Compound	Symmetry	System	Theory	Remark	Result	experiment
rhombohedral CsInO2	R3m, no. 160	-	r2SCAN	doubtful: two programs disagree under PBEsol	κl,avg (300 K) 6.970 W/(m·K); c-axis component of the lattice thermal conductivity tensor at 300 K 4.710 W/(m·K); lattice thermal conductivity (κxx + κyy + κzz)/3 at 300 K with one isotope per element 6.972 W/(m·K)	-
ZrTiHf2O8	C222	-	PET-MAD-S 1.6 (machine-learned potential)	-	κl,avg (300 K) 6.511 W/(m·K); lattice thermal conductivity (κxx + κyy + κzz)/3 at 300 K with one isotope per element 6.531 W/(m·K)	-
GaAlN2	P4/nmm	at 8 GPa	PET-OMat-S (machine-learned potential)	-	κl,avg (300 K) 19.74 W/(m·K); lattice contribution to the thermal conductivity normal to the c axis at 300 K 20.87 W/(m·K); c-axis component of the lattice thermal conductivity tensor at 300 K 17.49 W/(m·K); lattice thermal conductivity (κxx + κyy + κzz)/3 at 300 K with one isotope per element 19.88 W/(m·K)	-
tetragonal Ga4N2PAs	P-42m, no. 111	-	PET-MAD-S 1.6 (machine-learned potential)	-	κl,avg (300 K) 26.46 W/(m·K); lattice contribution to the thermal conductivity normal to the c axis at 300 K 26.08 W/(m·K); c-axis component of the lattice thermal conductivity tensor at 300 K 27.23 W/(m·K); lattice thermal conductivity (κxx + κyy + κzz)/3 at 300 K with one isotope per element 26.95 W/(m·K)	-
monoclinic Si2Se3O	C2, no. 5	-	r2SCAN	-	κl,avg (300 K) 6.362 W/(m·K); lattice thermal conductivity (κxx + κyy + κzz)/3 at 300 K with one isotope per element 6.591 W/(m·K)	-
CdSe	Pmmn	-	PET-OMat-S (machine-learned potential)	-	κl,avg (300 K) 1.770 W/(m·K); lattice thermal conductivity (κxx + κyy + κzz)/3 at 300 K with one isotope per element 1.783 W/(m·K)	CdSe (hexagonal, P63mc): thermal conductivity 0.09 W/(cm K), or 9 W/(m K)
CdHgSe2	P3m1	4 + 4 superlattice	PET-OMAD-S (machine-learned potential)	-	κl,avg (300 K) 0.892 W/(m·K); lattice contribution to the thermal conductivity normal to the c axis at 300 K 0.972 W/(m·K); c-axis component of the lattice thermal conductivity tensor at 300 K 0.733 W/(m·K); lattice thermal conductivity (κxx + κyy + κzz)/3 at 300 K with one isotope per element 0.898 W/(m·K)	-
tetragonal silicon carbide	P42/mnm, no. 136	-1% uniaxial strain parallel to [100]	PET-MAD-S 1.6 (machine-learned potential)	-	κl,avg (300 K) 373.5 W/(m·K); lattice contribution to the thermal conductivity normal to the c axis at 300 K 318.2 W/(m·K); c-axis component of the lattice thermal conductivity tensor at 300 K 484.1 W/(m·K); lattice thermal conductivity (κxx + κyy + κzz)/3 at 300 K with one isotope per element 405.4 W/(m·K)	unstrained SiC (4H, P63mc): thermal conductivity 345 W/(m K) (single crystal, along c, 300 K, semi-insulating); unstrained SiC (6H, P63mc): thermal conductivity 5 W/(cm K) (300 K), thermal conductivity 490 W/(m K) (single crystal, in the basal plane, 300 K, high purity)
AlBN2	Pmn21	-	PET-OMat-S (machine-learned potential)	-	κl,avg (300 K) 52.10 W/(m·K); lattice thermal conductivity (κxx + κyy + κzz)/3 at 300 K with one isotope per element 53.08 W/(m·K)	-
rock salt magnesium selenide	-	P = 4.5 GPa	PBEsol	-	κl,avg (300 K) 17.81 W/(m·K); lattice thermal conductivity (κxx + κyy + κzz)/3 at 300 K with one isotope per element 18.68 W/(m·K)	-
ZrRhSb	F-43m	-	PET-OMat-S+D3(BJ) (machine-learned potential)	-	κl,avg (300 K) 18.91 W/(m·K); lattice thermal conductivity (κxx + κyy + κzz)/3 at 300 K with one isotope per element 19.59 W/(m·K)	-
zinc-blende InP	F-43m	-	PET-OMat-S (machine-learned potential)	-	κl,avg (300 K) 64.35 W/(m·K); lattice thermal conductivity (κxx + κyy + κzz)/3 at 300 K with one isotope per element 64.96 W/(m·K)	thermal conductivity 0.67 W/(cm K) (zincblende, 300 K, n-type, 7e15 to 2e17 cm-3, macrocrystalline)
hollandite titanium dioxide	-	-	PET-OMat-S (machine-learned potential)	-	κl,avg (300 K) 4.443 W/(m·K); lattice contribution to the thermal conductivity normal to the c axis at 300 K 3.300 W/(m·K); c-axis component of the lattice thermal conductivity tensor at 300 K 6.728 W/(m·K); lattice thermal conductivity (κxx + κyy + κzz)/3 at 300 K with one isotope per element 4.451 W/(m·K)	TiO2 (phase not stated): thermal conductivity 9 W/(m K) (approximate value); TiO2 (rutile, P42/mnm): thermal conductivity 9.69 W/(m K) (single crystal, along c, 311 K, high vacuum apparatus); TiO2 (tetragonal): thermal conductivity 8.4 W/(m K) (single crystal, in the basal plane, 298 K)
Si	Ia-3	-	PET-OMat-S (machine-learned potential)	metallic, and in good metals electrons carry most of the heat; the lattice part leaves out scattering by electrons, so may be too high	κl,avg (300 K) 27.34 W/(m·K); lattice thermal conductivity (κxx + κyy + κzz)/3 at 300 K with one isotope per element 28.03 W/(m·K)	thermal conductivity 20 W/(m K) (polycrystal, 300 K, measured total)
orthorhombic Ga4P3As	Amm2, no. 38	-	PET-MAD-S 1.6 (machine-learned potential)	-	κl,avg (300 K) 40.35 W/(m·K); lattice thermal conductivity (κxx + κyy + κzz)/3 at 300 K with one isotope per element 41.71 W/(m·K)	-
zinc-blende ZnS	F-43m	-	r2SCAN	doubtful	κl,avg (300 K) 35.66 W/(m·K)	thermal conductivity 27 W/(m K) (m-ZnS grade)